Simulation summary

formula & symmetry & functional & result & experimental value \\
\hline
Ta$_2$MgO$_6$ & Cmmm, No. 65 & PET-OMat-S (machine-learned potential) & bulk modulus 176 GPa & Ta2MgO6 (P42/mnm): bulk modulus 205.8 GPa (powder, high-pressure synchrotron X-ray diffraction) \\
GaPt$_2$Sc & P4/mmm, No. 123 & r2SCAN meta-GGA & density of states within about 0.2 eV of the Fermi level 0.325 states/eV per atom; shear modulus (Hill average) 50.92 GPa; Young's modulus (Hill average) 138.6 GPa; elastic constant C11 209.3 GPa; elastic constant C12 158.4 GPa; elastic constant C13 107.7 GPa & - \\
Ga$_2$InAg$_3$Se$_6$ & I$\bar{4}$, No. 82 & HSE06 hybrid DFT & energy of formation -0.57 eV/atom & - \\
Rh$_6$LaGe$_4$ & P$\bar{6}$m2, No. 187 & TPSS & theoretical band gap 0.00 eV & - \\